{"compound": "V₇Ru", "space_group": "Im-3m, cubic", "method": "r2SCAN-L", "DOS near EF (about ±0.4 eV) [states/eV per atom]": 1.345}
{"compound": "Cr₃Ir", "space_group": "Pm-3n, cubic", "system": "Sn_Ir center, 25% Sn", "method": "MS2", "DOS near EF (about ±0.4 eV) [states/eV per atom]": 1.131}
{"compound": "D019 Fe₃Sn", "method": "HISS", "remark": "doubtful: the cells may be in different spin or electronic states, so their differences needn't come from the stated change", "DOS near EF (about ±0.4 eV) [states/eV per atom]": 0.317, "spin polarization near the Fermi level [%]": -34.27, "maximum local spin moment [Bohr magnetons]": 3.080, "observed": "ordered moment = 2.2 μB (for Fe, saturation magnetisation)"}
{"compound": "cobalt monoboride", "space_group": "I4₁/amd, tetragonal", "method": "r2SCAN meta-GGA", "DOS near EF (about ±0.4 eV) [states/eV per atom]": 0.613}
{"compound": "TiNi₃Si₄", "space_group": "Pmc2₁, orthorhombic", "system": "Sb_Si center (site 3 of 4), 12.5% Sb", "method": "TM", "DOS near EF (about ±0.4 eV) [states/eV per atom]": 0.447}
{"compound": "bcc niobium metal", "method": "HSE06 hybrid DFT", "DOS near EF (about ±0.4 eV) [states/eV per atom]": 1.206}
{"compound": "Hf₄C₂SbTe", "space_group": "P-6m2, hexagonal", "method": "rMS-RPBEl", "DOS near EF (about ±0.4 eV) [states/eV per atom]": 0.324}
{"compound": "ordered In₁.₅Ga₁.₅S₄", "space_group": "Imm2, orthorhombic", "system": "v_S⁰ center (site 4 of 4), 28-atom cell", "method": "PBEsol+D3(BJ)", "remark": "doubtful: the average over energy may be far from the value at the Fermi level itself, and can even change the other way", "DOS near EF (about ±0.4 eV) [states/eV per atom]": 0.207}